- Ge5Se4Te (C2/m), at 1.5 GPa: PET-OMat-S (machine-learned potential) volume 23.0 Å³/atom
- anti-CdI2-type dititanium oxide, biaxially strained by +0.5% in the (0001) plane: GFN1-xTB (tight binding) volume 12.6 Å³/atom
- L12 TiCo$_{3}$, pressurized to 8 GPa: PBEsol volume 10.7 Å³/atom [experiment: TiCo3 (Pm-3m) at ambient pressure: volume = 11.38 Å³/atom (diffraction)]
- TaRu2Al (P4/mmm): LAK volume 15.1 Å³/atom
- rhombohedral Cd1 Te2 Zn1 (R$\bar{3}$m, No. 166): PBEsol volume 25.4 Å³/atom
- CuPt-ordered GaAlAs$_{2}$, pressurized to 0.5 GPa: GFN1-xTB (tight binding) volume 22.6 Å³/atom
- rhombohedral Al1 In1 Sb2 (R3m, No. 160): PBE+D3 volume 32.7 Å³/atom
- GeTiO3 (P4mm): PBEsol volume 12.3 Å³/atom
- Cu3Al (Pmmn): r2SCAN volume 12.1 Å³/atom
- tetragonal In1 La2 Mn2 (P4/mbm, No. 127): PBE volume 24.8 Å³/atom
- tetragonal Hf1 O6 Zr2 (I4/mmm, No. 139): PBEsol volume 10.8 Å³/atom
- InAlAsSb (R3m): PBEsol volume 28.5 Å³/atom
- Cu3In2AlO6 (C2/m), at 6 GPa: SevenNet-0 (machine-learned potential) volume 12.4 Å³/atom
- La2PtTiS6 (Fm-3m): r2SCAN volume 21.2 Å³/atom
- tetragonal Ge5 N8 Sn1 (I$\bar{4}$, No. 82): PET-OMat-S (machine-learned potential) volume 12.3 Å³/atom
- tetragonal Al2 Mg1 S2 Se2 (I4$_{1}$md, No. 109), biaxially strained by +2.4% in the (001) plane: PBEsol volume 20.6 Å³/atom
- orthorhombic Ag1 Al2 Cu1 (Pmm2, No. 25), +4.5% axial strain in the [001] direction: PBE volume 15.6 Å³/atom
- monoclinic Al3 As5 Ga3 N1 (Pm, No. 6), -1.2% axial strain in the [001] direction: GFN1-xTB (tight binding) volume 20.5 Å³/atom
- rock-salt yttrium bismuthide: optB86b-vdW volume 31.0 Å³/atom
- Ca2HfRuO6 (P4/mmm): PBE volume 12.9 Å³/atom
- monoclinic Pt1 S4 Zr1 (C2/m, No. 12), biaxially strained by +1.5% in the (100) plane: optB88-vdW volume 21.3 Å³/atom
- tetragonal O2 Pb1 Zn1 (P4/nmm, No. 129): rev-vdW-DF2 volume 16.1 Å³/atom
- TlCl (Pm-3m): PBE+SOC volume 29.4 Å³/atom [experiment: volume = 29.68 Å³/atom (diffraction)]
- rhombohedral C2 N2 Nb3 Ta1 (R$\bar{3}$m, No. 166), biaxially strained by +0.8% in the (0001) plane: PBE volume 11.1 Å³/atom
- ZrTi7N4 (Cm): GFN1-xTB (tight binding) (remark: doubtful: it relaxed to a cell whose proportions differ from the given one's by over 8%) volume 12.3 Å³/atom
- tetragonal Cd1 O2 Sn1 (P4mm, No. 99): r²SCAN+D3(BJ) volume 16.7 Å³/atom
- orthorhombic Co3 Ir1 Si8 (Cmmm, No. 65): PBEsol volume 13.2 Å³/atom
- CeAgCuGe2 (I-4m2), +1% biaxial strain in the (001) plane: PET-OMat-S (machine-learned potential) volume 19.4 Å³/atom
- rhombohedral Al1 Ga2 In2 P5 (R3m, No. 160): GFN1-xTB (tight binding) volume 23.5 Å³/atom
- TiS3 (P21/m): GFN1-xTB (tight binding) (remark: doubtful) volume 16.2 Å³/atom [experiment: volume = 18.12 Å³/atom (293 K, diffraction)]
- trigonal Al4 B1 In1 N6 (P3m1, No. 156): PBEsol volume 10.5 Å³/atom
- half-Heusler HfNiSi, +1.5% axial strain in the [001] direction: optB86b-vdW volume 16.0 Å³/atom